First-principles data

When KYHf2O6 [P4/mmm] is calculated with PBE (remark: doubtful), the directionally averaged hole effective mass (harmonic mean) is 1.305 m_e.
We ran r²SCAN+rVV10 on InCrO3 [R3c] and found that its directionally averaged hole effective mass (harmonic mean) is 2.975 m_e and its highest spin magnetic moment among all atomic sites is 2.889 μB. As measured, InCrO3 (Pnma) has an ordered moment of 2.5 μB (for Cr, 1.5 K, neutron powder diffraction).
We ran MS2 on Al3As2Sb [I-4m2] and found that its directionally averaged hole effective mass (harmonic mean) is 0.267 m_e.
We ran PBE on Ga2S3 [R-3c] and found that its directionally averaged hole effective mass (harmonic mean) is 0.568 m_e.
We ran PBEsol on KLaSiS4 [P21/m] (-1.5% uniaxial deformation along [100], cell otherwise fixed) (remark: doubtful) and found that its directionally averaged hole effective mass (harmonic mean) is 0.619 m_e.
We ran r²SCAN+D3(BJ) on Mg3P2 [P-3m1] and found that its directionally averaged hole effective mass (harmonic mean) is 0.355 m_e, its GH is 34.01 GPa, its Young's modulus (Voigt–Reuss–Hill average) is 87.75 GPa, its elastic modulus C11 is 132.0 GPa and its elastic modulus C12 is 60.48 GPa.
We ran r2SCAN on hexagonal CsMgCl3 [P63/mmc] (+0.5% biaxial strain in the (0001) plane) and found that its directionally averaged hole effective mass (harmonic mean) is 2.388 m_e.
When SiO2 [P6222] (-1% uniaxial strain along [0001]) is calculated with r2SCAN (remark: doubtful), the directionally averaged hole effective mass (harmonic mean) is 2.395 m_e.